Simulation summary

With HSE06, we obtain for a (10-10)-oriented surface of Y2MnGa3 [P63/mmc] (14.3 Å film) a calculated electronic band gap of 0.00 eV.
With MACE-MPA-0 (machine-learned potential), we obtain for a neutral Pt vacancy (site 3 of 4) in YSc2Pt9 [P4/mmm] (24-atom cell, from the pure elements) a defect formation enthalpy ΔHf of 2.00 eV.
Calculations on a neutral As vacancy defect (site 3 of 3) in Ga7P2As3Sb2 [P1] (28-atom cell, from the pure elements) with LDA (remark: doubtful: it includes the strain energy of another functional's geometry) yield a defect formation enthalpy ΔHf of 3.11 eV.
With PBEsol, we obtain for the (11-20) surface of CsLiHgF6 [P312] (10.9 Å film) (remark: doubtful: the cells may differ in a second way, such as a distortion that only some of them made, so their differences needn't come from the stated change) a CBM depth below vacuum of 7.50 eV.
With PBEsol, we obtain for Fe4Rh4Ni5 [P-1] a cell length a of 3.637 Å, a lattice constant b of 6.746 Å and a unit-cell edge length c of 6.746 Å.
Calculations on a (110)-oriented surface of Ca3Mg2Ga4 [C2/m] (12.4 Å film) with PBEsol yield a work function φ of 3.26 eV.
Calculations on a (100)-oriented surface of CaNi2O5 [Pmmn] (5.4 Å film) with vdW-DF2 yield a magnetic moment of 0.25 Bohr magnetons per atom.
With r²SCAN, we obtain for a neutral He interstitial in MnAu2 [Pnma] (24-atom cell, Au-rich) a defect formation enthalpy ΔHf of 2.95 eV.
With MACE-MPA-0 (machine-learned potential), we obtain for WRu3 [I4/mmm] a GH of 154.1 GPa, a Young's modulus E in the Hill approximation of 397.9 GPa, an elastic constant C11 of 465.3 GPa, an elastic constant C12 of 240.2 GPa, an elastic constant C13 of 245.9 GPa and an elastic constant C33 of 468.7 GPa.
As measured, Mg3BN3 (P63/mmc) has a = 3.545, c = 16.035 Å (diffraction). Calculations on Mg3BN3 [P63/mmc] with r²SCAN yield a cell length a of 3.528 Å and a unit-cell edge length c of 16.01 Å.
Calculations on Fe2Co2Ni [I4mm] with HSE06 yield a mean density of states in a window of roughly ±0.2 eV centred on EF of 0.397 states/eV per atom, an electron spin polarization in an energy window around EF of -51.32 % and a max. atomic spin moment ms of 3.065 μB.
With LDA+U, we obtain for a Hg atom occupying a Li lattice site in RbLiCrO4 [P63] (1 in 6) a net spin magnetization integrated over the cell of 1.001 μB and a max. atomic spin moment ms of 0.278 μB.
With LDA, we obtain for a Ca atom occupying a Rb lattice site in CsRbOsO4 [I-4] (1 in 4) (remark: doubtful: it includes the strain energy of another functional's geometry) an energy of substitution of -1.88 eV.
With HSE06+D3(BJ), we obtain for a Sb atom occupying a Te lattice site (site 3 of 3) in ordered PtSe1.4Te0.6 [P1] (1 in 6) (remark: doubtful: it includes the strain energy of another functional's geometry) an energy of substitution of -0.17 eV.
With DD-r2SCANH, we obtain for a S atom occupying a F lattice site in LaInF6 [Fm-3m] (1 in 24) a calculated HOMO-LUMO gap of 6.066 eV, a net spin magnetization integrated over the cell of 1 μB and a max. atomic spin moment ms of 0.713 μB.
With r²SCAN, we obtain for a neutral P vacancy (site 1 of 2) in Al4NP2As [Pmm2] (32-atom cell, from the pure elements) a defect formation enthalpy ΔHf of 4.06 eV.
With N12-SX, we obtain for CdZnO2 [I-42d] a calculated width of the largest electronic gap close to EF of 1.532 eV and a calculated HOMO-LUMO gap of 1.532 eV.
Calculations on the (110) surface of Sr2Cu [I4/mmm] (8.0 Å film) with r²SCAN yield a mean NN distance of 3.198 Å, a vertical distance between the film's topmost and bottommost nuclei of 5.456 Å and a min. internuclear distance of 3.069 Å.
Calculations on a neutral As vacancy (site 1 of 2) in K2As3 [Fmmm] (30-atom cell) with PBEsol yield a net spin magnetization integrated over the cell of 1.032 μB and a max. atomic spin moment ms of 0.135 μB.
With r²SCAN, we obtain for a (11-20) film of Rh2CoAl (about 8 Å thick) (remark: doubtful) a work function φ of 4.43 eV.
Calculations on the (100) surface of UCu2Ge2 [I4/mmm] (4.0 Å film) with r²SCAN yield a magnetic moment of 0.60 Bohr magnetons per atom.
Calculations on neutral antisite Ga on the La sublattice in LaAu2GaSi [P4/nmm] (40-atom cell) with PBEsol yield a mean density of states in a window of roughly ±0.4 eV centred on EF of 0.402 states/eV per atom.
Calculations on In4AlP2Sb3 [Cm] with PBEsol yield a V/N of 29.4 A^3/atom.
Calculations on neutral antisite Ge on the Ga sublattice (site 1 of 3) in Sr2ZnGa4Ge3 [P-4m2] (40-atom cell, from the pure elements) with PBEsol yield a defect formation enthalpy ΔHf of 0.37 eV.
With vdW-DF-C09, we obtain for a neutral H interstitial in BaCoO2 [P3121] (36-atom cell, from the pure elements) (remark: doubtful: it includes the strain energy of another functional's geometry) a defect formation enthalpy ΔHf of -0.62 eV.
Calculations on HfTiAuCu [P4mm] with MACE-MPA-0 (machine-learned potential) yield an elastic constant C44 of 87.81 GPa and a νH of 0.308.
With r²SCAN, we obtain for a neutral Se vacancy defect (site 2 of 3) in La3PSe2 [C2/m] (36-atom cell) a mean radial shift ⟨Δr⟩ of the defect's first neighbours (negative if inward) of 0.015 Å and a maximum atomic displacement in the host lattice of 0.020 Å.
With PET-OMat-S (machine-learned potential), we obtain for Hf4CuGa [P4/mcc] a V/N of 19.2 A^3/atom.
With MACE-MPA-0 (machine-learned potential), we obtain for a neutral Pt vacancy (next to 5 Cu, 1 Ni and 6 Pt) in Pt3NiCu4 [Amm2] (32-atom cell, from the pure elements) a defect formation enthalpy ΔHf of 1.21 eV.
With HSEsol, we obtain for Ni2V2O7 (nickel(II) pyrovanadate) [C2/c] (remark: not the ground state; doubtful) a hole effective mass (harmonic mean over directions) of 2.164 m₀.
With r2SCAN+rVV10, we obtain for TiCo7Al8 [I4/mmm] (close pair) (remark: doubtful: the reference from which the result counts may be unsound) a defect–defect interaction energy (negative if attractive) of 0.296 eV.
Calculations on a Ti atom occupying a Sc lattice site in Sc2BiSe [R-3m] (1 in 14) with HSE06 yield an energy of substitution of 1.51 eV.